Calculated properties

formula & space group & case & functional & volume [Å^3/atom] & lab value \\
\hline
β-NaS & P63/mmc & - & GGA-PBE & 22.6 & NaS (R-3m): volume 26.23 Å³/atom (diffraction) \\
rutile TiO2 & P42/mnm & +0.75% biaxial strain in the (001) plane & SevenNet-l3i5 (machine-learned potential) & 10.8 & unstrained TiO2 (P42/mnm): volume 10.41 Å³/atom (diffraction) \\
ordered CdSe0.25Te0.75 & Cm & - & SevenNet-0 (machine-learned potential) & 34.8 & - \\
Cr3Co3Ir2 intermetallic & P-6m2 & biaxial ε∥ = +1.6%, (0001) plane & DFT-LDA & 11.4 & - \\
cobalt palladium silicide Co3PdSi4 & R3 & +1% [0001] uniaxial strain & GFN1-xTB (tight binding) & 12.3 & - \\
FeMnPtNi intermetallic & Pmmm & biaxial ε∥ = +3%, (001) plane & MACE-MPA-0 (machine-learned potential) & 13.5 & - \\
BaCaHf2O6 & P4/mmm & - & SevenNet-l3i5 (machine-learned potential) & 14.3 & - \\
ordered Sc0.75Al0.25N & C2/m & biaxial ε∥ = -1.6%, (001) plane & GGA-PBEsol & 10.3 & - \\